Computed values

tetragonal sodium niobate (NaNbO3) (P4mm), shear strain of +3.6% between the [001] and [110] directions by GGA-PBEsol -> theoretical smallest direct gap 2.901 eV [experimental value: unstrained NaNbO3 (Pbcm): smallest direct gap = 4.45 eV (295 K, spectroscopic ellipsometry)]
monoclinic Y6AsBi3Sb2 (C2), uniaxial strain ∥ [100]: -1.5% by r²SCAN -> longest distance from Sb to its first shell of neighbours 3.156 Å, mean transverse strain 0.430 %
orthorhombic GaHf4V3 (Pmmm) by HSE (remark: doubtful: it includes the strain energy of another functional's geometry) -> formation energy -0.29 eV per atom
HfZrVS6 (Cm), no spin by BEEF-vdW -> density of states within about 0.4 eV of the Fermi level 0.661 states/eV per atom
monoclinic ordered Ga2S2Se0.5Te0.5 (C2/m), pressurized to 6 GPa by rev-vdW-DF2 -> density of states within about 0.2 eV of the Fermi level 0.399 states/eV per atom
orthorhombic MoTi2Ge2Si4 (C222), biaxially strained by +0.75% in the (100) plane by r2SCAN-L -> density of states within about 0.2 eV of the Fermi level 0.316 states/eV per atom
rhombohedral ReKBr6 (R-3) by GGA-PBEsol -> net magnetic moment 0.25 μB per atom
monoclinic VTiMnO4 (Cm), biaxially strained by -0.8% in the (010) plane by r²SCAN -> net magnetic moment 0.37 μB per atom
cubic AuAgV6 (Pm-3) by HSE (remark: doubtful: it includes the strain energy of another functional's geometry) -> formation energy 0.14 eV per atom
monoclinic GaZnRh2Ti2 (C2/m) by SCAN+rVV10 (remark: doubtful: it includes the strain energy of another functional's geometry) -> formation energy -0.77 eV per atom
trigonal PbSrO2 (P-3m1) by HSE -> formation energy -1.69 eV per atom
triclinic ordered CuGa2S3I0.5Br0.5 (P1), pressurized to 6 GPa by CHGNet 0.3.0 (machine-learned potential) -> volume 20.1 Å³ per atom
Al4NP2Sb (Pmm2) by HSE (remark: doubtful: it includes the strain energy of another functional's geometry) -> formation energy -0.50 eV per atom
trigonal MoCl6 (P-31m), pressurized to 0.5 GPa by DFT-LDA -> theoretical band gap 0.86 eV
triclinic C8H6N2O2S4 (P-1) by HSE06+D3 -> theoretical band gap 1.99 eV
Sc4Co2NiZn (R-3m), +1.5% uniaxial strain along [1-100] by HSE -> density of states within about 0.2 eV of the Fermi level 0.525 states/eV per atom, energy relative to the unstrained cell 1.599 meV/atom, uniaxial stress, positive in tension 2.127 GPa
L12 TiCo3 (Pm-3m), +1.5% biaxial strain in the (110) plane by GGA-PBEsol -> density 8.133 g/cm³, mean distance to the nearest neighbour 2.490 Å, shortest distance from Ti to its first shell of neighbours 2.490 Å, longest distance from Ti to its first shell of neighbours 2.552 Å, strain normal to the (110) plane -0.949 %
tetragonal Mn2LaGeSi (I4mm) by WC -> net magnetic moment 0.70 μB per atom
zinc-blende ZnSe (F-43m) by PET-MAD-S 1.6 (machine-learned potential) -> shear modulus (Hill average) 30.21 GPa, Young's modulus (Hill average) 77.73 GPa, elastic constant C11 86.53 GPa, elastic constant C12 47.75 GPa, elastic constant C44 40.67 GPa, Poisson's ratio (Hill average) 0.286 [experimental value: shear modulus = 28.5 GPa (polycrystal), Young's modulus = 70.3 GPa (polycrystal, CVD), C11 = 82.6 GPa (298 K), C12 = 49.8 GPa (298 K), C44 = 39.84 GPa (cubic, single crystal, 300 K, ultrasonic), Poisson's ratio = 0.28 (zinc blende)]
Co3Pd5 (P4/mmm) by GGA-PBEsol (remark: without LO-TO splitting) -> highest zone-center phonon frequency 252 cm⁻¹
orthorhombic GaFe12Ge3 (Imm2), ferromagnetically ordered by GGA-PBEsol -> density of states within about 0.4 eV of the Fermi level 0.828 states/eV per atom, spin polarisation near the Fermi level -18.07 %, largest spin moment on one atom 2.094 μB
triclinic GaAgSO (P1), P1 ordering, 55% unlike pairs by GGA-PBEsol (remark: doubtful: a label or description may not fit the structure that was computed) -> onset of strong absorption (10 per μm) 2.477 eV, reflectance at 589 nm 23.42 %, refractive index at 589 nm 2.856, extinction coefficient at 589 nm 0.225, refractive index at 193 nm 2.212, extinction coefficient at 193 nm 1.520
tetragonal InCoMn2N (P4/mmm), biaxially strained by +1% in the (001) plane by GGA-PBEsol -> lattice constant a 3.821 Å, lattice constant c 3.884 Å, density 8.716 g/cm³, mean distance to the nearest neighbour 2.075 Å, shortest distance from Mn to its first shell of neighbours 1.911 Å, longest distance from Mn to its first shell of neighbours 1.911 Å
tetragonal germanium diselenide (GeSe2) (P41212) by SCAN -> onset of strong absorption (10 per μm) 2.106 eV, reflectance at 589 nm 34.88 %, refractive index at 589 nm 3.826, extinction coefficient at 589 nm 0.461, refractive index at 193 nm 1.949, extinction coefficient at 193 nm 1.834 [experimental value: GeSe2 (phase not stated): refractive index = 3.32 (at 589 nm, greatest principal value)]